According to r²SCAN, ThSi2 (P6/mmm) has an atomic volume of 20.4 Å3/atom. Experimentally, it has a volume of 20.38 Å³/atom (diffraction).
According to r²SCAN, BaCuS₃Sc (No. 63) has an atomic volume of 21.4 Å3/atom.
According to r²SCAN, Hf4N3 (R-3m) has an atomic volume of 13.2 Å3/atom.
According to r²SCAN, FeCo2Ge3 (Cmmm) has an atomic volume of 14.1 Å3/atom.
At the r²SCAN level, Mo2Ni6P3 (Pmmn) shows an atomic volume of 11.5 Å3/atom.
According to r²SCAN, BFeW (No. 62) has an atomic volume of 10.5 Å3/atom.
According to r²SCAN, β-Sn (I41/amd) has an atomic volume of 27.6 Å3/atom. Measurements on it find a volume of 27.05 Å³/atom (diffraction).
At the r²SCAN level, Mn₃NiZr₂ (No. 166) shows an atomic volume of 16.0 Å3/atom.
At the r²SCAN level, bcc Li shows an atomic volume of 21.0 Å3/atom. In experiments on it, the volume is 21.63 Å³/atom (293 K, diffraction).
According to r²SCAN, Co₂Fe₃Ga₃ (No. 160) has an atomic volume of 12.1 Å3/atom.
At the r²SCAN level, Ga₂HV₆ (No. 115) shows an atomic volume of 12.7 Å3/atom.
At the r²SCAN level, Bi₃LuO₆ (No. 148) shows an atomic volume of 16.9 Å3/atom.
According to r²SCAN, HfGa2-type Al₂Ti has an atomic volume of 15.7 Å3/atom. In the lab, Al2Ti (Cmmm) shows a volume of 16.09 Å³/atom (diffraction).
According to r²SCAN, Ba₃MgNbO₉Ta (No. 156) has an atomic volume of 13.7 Å3/atom.
At the r²SCAN level, MAX-phase GaNTi₂ shows an atomic volume of 12.9 Å3/atom.
According to r²SCAN, Nb₂O₇Sr₂ (No. 227) has an atomic volume of 13.7 Å3/atom. Measurements on Nb2O7Sr2 (Cmc21) find a volume of 13.58 Å³/atom (diffraction).
At the r²SCAN level, AlZn₂Zr₂ (No. 65) shows an atomic volume of 17.8 Å3/atom.
According to r2SCAN+rVV10, Al₂As₄Sr₃ (No. 15) has an atomic volume of 26.6 Å3/atom.
According to r²SCAN, Cu₂InY₆ (No. 71) has an atomic volume of 26.7 Å3/atom.
According to r²SCAN, CoLa₄Sn (No. 216) has an atomic volume of 29.6 Å3/atom.
At the r²SCAN level, tetragonal NaNbO3 (P4/mbm) shows an atomic volume of 11.9 Å3/atom. In experiments on NaNbO3 (Pbcm), the volume is 11.88 Å³/atom (diffraction).
At the r²SCAN level, CaO₃Ra₂ (No. 164) shows an atomic volume of 20.0 Å3/atom.
According to r²SCAN, AlBiCdTe (No. 160) has an atomic volume of 33.6 Å3/atom.
According to r²SCAN, C₃Fe₂Y₂ (No. 12) has an atomic volume of 13.2 Å3/atom.